DFT results

crystal, symmetry, case, functional, remark, result, experimental value
orthorhombic FeCoNi4, Pmm2, "(110) surface plane, 6.0 Å thick film", r2SCAN+rVV10, -, calculated VBM–CBM gap 0.00 eV, -
Gd2S3-type scandium(III) oxide, Pnma, -, mBEEF, doubtful: it includes the strain energy of another functional's geometry, ΔH_f -3.68 eV atom⁻¹, "Sc2O3 (Ia-3): formation enthalpy = -1908 kJ/mol (298 K, Kubaschewski thermochemical tables)"
cubic Fr2HgF6, Fm-3m, "neutral F monovacancy, 36-atom supercell", r2SCAN meta-GGA, -, average outward breathing displacement of the defect's nearest neighbours -0.156 angstrom; largest displacement magnitude among host-lattice atoms 0.297 angstrom, -
tetragonal MgNiSi, P4/nmm, "(100) surface plane, 9.6 Å thick film", MVS, -, work function φ 4.38 eV, -
triclinic SrAu2SiTe3Se, P1, -, r2SCAN meta-GGA, -, effective mass of electrons 0.47 m_e, -
triclinic Sc6P3As2Sb, P-1, -, HSE06 hybrid DFT, -, electronic density of states near the Fermi level (within about 0.4 eV) 0.103 states/eV per atom, -
tetragonal CaAl2Te4, P4/nbm, "(100) surface plane, 8.0 Å thick film", HSE06 hybrid DFT, -, VBM depth below vacuum 6.25 eV, -
rhombohedral NaLi2Rh3S6, R-3, -, r2SCAN+rVV10, -, effective mass of electrons 0.60 m_e, -
rhombohedral Sr2TeBr2, R-3m, "2D sheet, 2-layer slab", HSEsol+SOC, -, VBM depth below vacuum 6.16 eV, -
rhombohedral Mg7ZnO8, R-3m, -, PBE0, -, calculated widest band gap in the vicinity of the Fermi level 6.183 eV; calculated HOMO-LUMO energy gap ΔE_HL 6.183 eV, -
rhombohedral aluminium carbide, R-3m, "substitutional Te on the Al site (site 1 of 2), site fraction 1/16", r2SCAN meta-GGA, -, "length of lattice vector a 3.392 angstrom; lattice parameter c 25.72 angstrom; ⟨d_NN⟩ (dopant site, 4-fold coordination) 2.252 angstrom; relative change in mean atomic volume 4.789 %", -
monoclinic Hg2Zn7CdS4Se6, Cm, -, PET-OMAD-S (machine-learned potential), -, bulk modulus B 62 GPa, -
InAl3As3Sb, Pm, -, r2SCAN+D3(BJ), -, calculated widest band gap in the vicinity of the Fermi level 1.179 eV; calculated HOMO-LUMO energy gap ΔE_HL 1.179 eV, -
Ba2Ge2As3P, C2, -, r2SCAN+D3(BJ), doubtful: it includes the strain energy of another functional's geometry, ΔH_f -0.71 eV atom⁻¹, -
Ni2SeS3, -, "substitutional Te on the Se site in a sheet, site fraction 1/6", optB86b-vdW, doubtful, E_vac − E_CBM 5.18 eV, -
tetragonal Sc2Pd8Te, P4/mmm, -, SG4, -, electronic density of states near the Fermi level (within about 0.4 eV) 0.314 states/eV per atom, -
orthorhombic barium manganese tetrafluoride, Cmc2_1, "(010) surface plane, 22.6 Å thick film", LDA+U, not the ground state, E_vac − E_CBM 2.03 eV, -
trigonal Nb3WCN3, P3m1, "(11-20) surface plane, 7.3 Å thick film", HSE12s, -, electronic density of states near the Fermi level (within about 0.2 eV) 0.424 states/eV per atom, -
trigonal TiTa3W2N6, P3m1, "neutral N monovacancy (site 1 of 6), 48-atom supercell", r2SCAN meta-GGA, -, average outward breathing displacement of the defect's nearest neighbours 0.039 angstrom; largest displacement magnitude among host-lattice atoms 0.058 angstrom, -
monoclinic Rb2Li2Zn2TeS3, C2, -, HSE06 hybrid DFT, -, calculated VBM–CBM gap 3.02 eV, -
orthorhombic Ni2GaGe2, Pmmn, "(100) surface plane, 8.0 Å thick film", SevenNet-l3i5 (machine-learned potential), -, E_surf 0.63 J/m2, -
monoclinic Mg3Cd5Te8, Pm, "neutral Mg monovacancy (site 2 of 3), 32-atom supercell, referenced to the pure elements", r2SCAN meta-GGA, "doubtful: a missing or small moment may come from starting with too little spin, or none", E_form 4.06 eV, -
ZrNiCuAl, F-43m, -, BLYP, -, electronic density of states near the Fermi level (within about 0.4 eV) 0.475 states/eV per atom, -
tetragonal HfNb2Si2, P4/mbm, -, PET-OMat-S (machine-learned potential), -, lowest optical phonon frequency at Γ (imaginary shown as negative) 87.76 cm⁻¹, -
monoclinic HfTeSe4, C2/m, "2D sheet, 1L", rVV10, -, E_vac − E_CBM 4.79 eV, -
monoclinic TaTi5O12, C2/m, "substitutional S on the O site (site 2 of 5), site fraction 1/24", PBEsol+U, -, electronic density of states near the Fermi level (within about 0.4 eV) 0.464 states/eV per atom, -
tetragonal AcZn2PN4, I-42m, "neutral P-on-Zn antisite defect, 32-atom supercell, referenced to the pure elements", DFT (PBEsol), -, E_form 2.26 eV, -
Hf2TiS6, -, "neutral S-on-Hf antisite defect in a sheet, 36-atom supercell", HISS, doubtful, VBM depth below vacuum 7.29 eV, -
monoclinic HfTiNi2, P2_1/m, "(100) surface plane, 9.5 Å thick film", HSE06 hybrid DFT, doubtful: it includes the strain energy of another functional's geometry, E_surf 1.80 J/m2, -
trigonal La2Pd4InAl, P-3m1, "(10-10) surface plane, 3.9 Å thick film", DFT (PBEsol), -, E_surf 1.47 J/m2, -
monoclinic Nb3VO10, Pm, -, HSE06+D3, -, V/N 13.3 Å3/atom, -
Ca5Pd2, C2/c, -, r2SCAN meta-GGA, -, length of lattice vector a 16.50 angstrom; unit cell dimension b 6.694 angstrom; lattice parameter c 7.683 angstrom; ρ_calc 3.261 g/cm³; average distance from each atom to its closest neighbor 2.941 angstrom; cell angle beta (conventional cell) 97.28 degrees, "a = 16.694, b = 6.708, c = 7.704 Å (cell quoted from ICSD 619503, on the paper's own axes)"